Computed values

marcasite-type osmium diantimonide, (001)-oriented surface
functional: r2SCAN+rVV10
surface energy: 1.74 J/m²

IrCu4Zn [Cmmm]
functional: PBE
net magnetic moment: 0.00 μB per atom

Na3TaO4 (sodium orthotantalate) [P2/c]
functional: r²SCAN
volume: 12.0 Å³ per atom

NiPtGe [P4/nmm]
functional: r²SCAN
formation energy: -0.37 eV per atom

Ba2VN3 [Cmce]
functional: r²SCAN
volume: 18.4 Å³ per atom

Zn2GeS4 [I-4]
functional: r2SCAN+rVV10
density: 3.88 g/cm³
energy above competing phases: 10 meV/atom
cohesive energy: 3.54 eV/atom

CuSCN [P63mc]
functional: r2SCAN+rVV10
formation energy: 0.14 eV per atom

BaTeI [C2/m], (100)-oriented surface
functional: rev-vdW-DF2
surface energy: 0.21 J/m²

ZrRh3B [Pm-3m]
functional: r2SCAN+rVV10
volume: 13.8 Å³ per atom

KBaSrPt [P3m1]
functional: r2SCAN+rVV10
formation energy: -0.47 eV per atom

SrLu4Rh5 [P4/mmm], (001)-oriented surface, alternate slab termination
functional: PBE
surface energy: 1.24 J/m²

SrCu4As2 [R-3m]
functional: PBE
volume: 17.3 Å³ per atom
measured: volume = 17.08 Å³/atom (diffraction)

HgPbP14 [Pnma], H interstitial
functional: r2SCAN, against HSE06's band edges
defect's deepest level, from the nearer band edge: 0.61 eV
defect's donor level, below the conduction-band bottom: 0.61 eV
defect's acceptor level, above the valence-band top: 1.43 eV

Ba2ScGaO5 [P63/mmc]
functional: r²SCAN
formation energy: -3.01 eV per atom

TiC on GaN with an interlayer of 13 aluminum nitride planes followed by one gallium nitride plane (strain −0.7%, indium in plane no. 4 of the channel)
functional: our DFT code (PBE)
remark: planes in order from the GaN
sheet density: 18.2 10¹²/cm²
mean barrier height: 2.33 eV
least buckling of a nitride plane: 0.59 Å
depth of the electron gas: 8.02 Å
subband splitting: 1.05 eV

InP with 1.2×10¹⁵ cm⁻³ Cd at +0.52% strain
functional: VASP (PBEsol)
binding energy: 37.1 meV
rms radius: 2.77 nm
freeze-out temperature: 73.7 K

ThAuSi [P-6m2]
functional: r²SCAN
net magnetic moment: 0.00 μB per atom

silicon dimer with one chlorine atom at each end on a surface strained by +1%
functional: PBE
strain and crowding energy: 0.12 eV per dimer

Ti2AlN [P63/mmc]
functional: r2SCAN+rVV10
density: 4.37 g/cm³
energy above competing phases: -40 meV/atom
cohesive energy: 5.92 eV/atom
states at Fermi level: 0.45 per eV per atom
measured: density = 4.31 g/cm³ (ceramic)

H3CO–Si(O)(O)–NH–Si–F dimer under −1% strain
functional: Quantum ESPRESSO (PBE, equivalent core)
Si 2p shift of the right atom: 1.89 eV

Ca3Mg5Cu2P6 [P3m1]
functional: r2SCAN+rVV10
formation energy: -0.97 eV per atom

Rb5TeCl3 [R3m]
functional: r2SCAN+rVV10
volume: 37.2 Å³ per atom

CuThNS [P4/nmm]
functional: HSE06
calculated band gap: 2.42 eV

Ni3Pb2As2 [P-3m1]
functional: r²SCAN
net magnetic moment: 0.00 μB per atom

La2Ni2Cd [Cmmm]
functional: r2SCAN+rVV10
volume: 22.6 Å³ per atom

LiSbF6 [R-3]
functional: r²SCAN
calculated least direct gap: 6.26 eV

Pb2CdF6 [Immm]
functional: HSE06
calculated least direct gap: 5.50 eV

Co2Ni3Ga4 [P-31m]
functional: r²SCAN
net magnetic moment: 0.03 μB per atom

GaF3 (gallium fluoride) [R-3c]
functional: r²SCAN
density: 4.56 g/cm³
energy above competing phases: -1028 meV/atom
cohesive energy: 4.27 eV/atom
measured: density = 4.47 g/cm³ (trigonal, heated in F2 at 630 C), cohesive energy = 4.35 eV per atom (heats of formation)

LiBaPO4 (lithium barium phosphate) [P63], (10-10)-oriented surface
functional: r²SCAN
ionization potential: 5.09 eV

Na2MoO4 [Fddd]
functional: GLLB-SC
calculated band gap in GLLB-SC: 6.60 eV
measured: Na2MoO4 (Fd-3m): optical gap = 4.57 eV (absorption edge from [F(R)hv]^2 plot, UV-Vis diffuse reflectance)

Mg3Hf2Pd3 [P4mm]
functional: r²SCAN
net magnetic moment: 0.00 μB per atom